Calculated properties

At the LDA (VWN) level, Ir3Pd intermetallic (No. 221) shows a density of states within about 0.4 eV of the Fermi level of 1.410 states/eV per atom.
As measured, NaF (Fm-3m) at ambient pressure has a volume of 12.49 Å³/atom (341 K, diffraction). According to PET-OMAD-S+D3(BJ) (machine-learned potential), rock-salt NaF (at 4.5 gigapascals) has a volume of 11.2 Å³/atom.